Computed values

Compound & Space group & Functional & Formation energy [eV per atom] & experiment \\
\hline
Li2Sr3Ni5N4 & Immm, no. 71 & r²SCAN & -0.53 & - \\
GdGa2 & P6/mmm, no. 191 & GGA-PBE & -0.65 & formation enthalpy = -0.7545 eV/atom (high-temperature direct synthesis calorimetry) \\
ThVB4 & Cmmm, no. 65 & r²SCAN & -0.71 & - \\
Li6NIBr2 & C2/m, no. 12 & r²SCAN & -1.16 & - \\
Ag2CoTe2 & Ibam, no. 72 & r²SCAN & -0.01 & - \\
AcICl3 & P-1, no. 2 & r2SCAN+rVV10 & -2.31 & - \\
Au2Sn4P3 & R-3m, no. 166 & r²SCAN & -0.04 & - \\
quadruple perovskite BiMn7O12 & Cm, no. 8 & r2SCAN+U & -1.92 & - \\